| crystal | space group | system | theory | result | experiment |
|---|---|---|---|---|---|
| hexagonal SrPd5 | P6/mmm | (30-31) surface | DFT-r2SCAN | workfunction 4.04 eV | - |
| tetragonal AgAlGeSe4 | I-4 | - | DFT-HSE06 | theoretical E_g (direct) 2.51 eV; theoretical fundamental gap including spin–orbit effects 2.38 eV | AgAlGeSe4 (phase not stated): band gap 2.02 eV |
| triclinic Ag15CuAl16Se8S24 | P1 | (110) surface | DFT-r2SCAN | specific surface energy 0.57 J/m² | - |
| orthorhombic PrNiGa | Pnma | - | DFT-r2SCAN | lowest antisite pair formation energy 1.11 eV | - |
| orthorhombic La3Co2TlSn6 | Cmmm | (010) surface | RPBE | non-dissociative CO2 adsorption energy with the RPBE functional -1.12 eV | - |
| FeB-type ZrSi | - | - | DFT-r2SCAN | lowest antisite pair formation energy 5.68 eV | - |
| Ga4V2O9 | P-3c1 | - | r²SCAN+U | theoretical bandgap 1.03 eV | - |
| rhombohedral Sc4HfN4 | R-3m | - | r²SCAN+rVV10 | calculated density 5.95 g cm⁻³; energy above the lowest-energy combination of other phases 46 meV/atom; atomisation energy per atom 6.72 eV per atom; density of states at the Fermi energy 0.36 per eV per atom | - |
| B3 BeTe | - | - | DFT-HSE06 | theoretical E_g (direct) 4.49 eV | smallest direct gap 4.1 eV (zinc blende, 300 K, optical reflection) |
| orthorhombic ZrGeSi | Cmcm | (151) surface | DFT-r2SCAN | workfunction 4.22 eV | - |
| ilmenite-type MnGeO3 | - | - | r²SCAN+U+rVV10 | V/N 10.4 Å³ per atom | MnGeO3 (Pbca): volume 12.07 Å³/atom (diffraction) |
| CuAu-ordered InGaP2 | P-4m2 | - | DFT-HSE06 | theoretical E_g (direct) 1.75 eV; theoretical fundamental gap including spin–orbit effects 1.72 eV; calculated density 4.46 g cm⁻³; energy above the lowest-energy combination of other phases 28 meV/atom | Ga0.5In0.5P (alloy, F-43m): band gap 1.9 eV (298 K, direct, random alloy (disordered Ga/In)) |
| tetragonal ordered Hf0.8Zr0.2C | I4/m | (001) surface | DFT-r2SCAN | workfunction 4.12 eV | - |
| orthorhombic Rb2C2O4 | Pbam | - | r²SCAN+rVV10 | theoretical bandgap 3.36 eV | - |
| monoclinic CsBiO2 | C2/c | (010) surface | DFT-r2SCAN | ionisation energy 3.71 eV | - |
| triclinic PdCd8Sn7Sb8As8 | P1 | - | r²SCAN+rVV10 | net spin moment 0.00 μB/atom | - |